Simulation summary

W (tungsten), under uniaxial strain of -2.25% in the [111] direction, other dimensions fixed | PBEsol (remark: doubtful) | energy relative to the unstrained cell: 15.95 meV/atom
chalcopyrite CuGaS2 in I-42d | MN12-SX | calculated smallest direct gap: 2.168 eV | hole mass (harmonic mean over directions): 0.473 m_e [expt.: band gap = 2.5 eV (10 K, free-exciton photoluminescence), hole mass = 0.69 m_e (single crystal, Hall-effect analysis)]
AlWTiC in #164, constrained to the TiCrAlC lattice | LDA | density of states within about 0.2 eV of the Fermi level: 0.309 states/eV per atom
Sn5S2Se4Te4 in #156 | r2SCAN+D3(BJ) | density: 5.879 g/cm³ | mean distance to the nearest neighbour: 2.768 Å | lattice constant a: 3.904 Å | lattice constant c: 31.76 Å | mean distance from the Sn site to its 6 nearest neighbours: 2.785 Å
BiSr5PO2 in #8 | r2SCAN | volume: 27.9 Å³ per atom
Hf2Fe2Ir2TlGa in P-4m2 | PBEsol | reflectance at 589 nm: 55.76 % | refractive index at 589 nm: 4.152 | extinction coefficient at 589 nm: 3.316 | refractive index at 193 nm: 1.831 | extinction coefficient at 193 nm: 2.375
Al2Ga2ZnMgO8 in #44, under biaxial strain of -1.5% in the (001) plane | PBEsol | mean electron mass: 0.31 electron masses
GaAlS2Te in #25 | PBEsol (remark: doubtful) | mean electron mass: 0.46 electron masses